Simulation summary

compound	space group	method	remark	cell volume per atom [A^3/atom]	expt.
K2LiRhF6	Fm-3m	LDA	-	12.0	-
Sr2LaTaO6	C2/m	MS0	-	15.2	-
NiMnSrGe₂	I4̄m2	PBEsol	-	17.8	-
Cs₂HOCl	P2₁/m	r2SCAN	-	28.5	-
Zr2S3OI4	P1	HSE06+D3	-	30.6	-
W₂Nb₂O₁₁	R3̄m	PET-OMat-S+D3(BJ) (machine-learned potential)	-	16.3	-
AgYMg₂	Imm2	HSE06	-	22.5	-
L12 Co₃Ti	Pm3̄m	OFR2	-	11.2	volume 11.38 Å³/atom (diffraction)
VSCl	C2/m	LDA	-	17.1	-
Cu₂Sb₂SeSTe₂	P2/m	rev-vdW-DF2	-	25.2	-
PbTiAlSnO6	Pm	MACE-MPA-0 (machine-learned potential)	doubtful: it relaxed to a cell whose proportions differ from the given one's by over 8%	13.1	-
Zn₃Ca₂Ge	Pmc2₁	PET-OMat-S (machine-learned potential)	-	21.2	-
Bi2Sb2AsP3	Cm	r2SCAN	-	25.9	-
ScSb	P6₃/mmc	PBEsol	-	24.7	ScSb (Fm-3m): volume 25.14 Å³/atom (diffraction)
Mn₂TiCrZr₂	Cmcm	HISS	doubtful: it relaxed to a cell whose proportions differ from the given one's by over 8%	15.4	-
Cd₂KF₅	Immm	PBEsol	-	14.6	-
Al₂Ba₂P₂O	I4/mmm	SevenNet-0 (machine-learned potential)	doubtful: it relaxed to a cell whose proportions differ from the given one's by over 8%	25.9	-
InAl₃Ga₂N₆	P1	MACE-MPA-0+D3(BJ) (machine-learned potential)	-	11.5	-
KFr₃Cl₄	Cmmm	r2SCAN	-	42.0	-
WSnS3Se	Imm2	r2SCAN+SOC	-	23.4	-
ThPt2	I4/mmm	PBEsol	-	20.5	-
ScTa8	I4/mmm	r2SCAN	-	18.6	-
BiCuO₂	C2/m	r2SCAN+D3(BJ)	-	16.8	-
Ti3Cu2Pb3	P-62m	PET-OMat-S (machine-learned potential)	-	19.2	-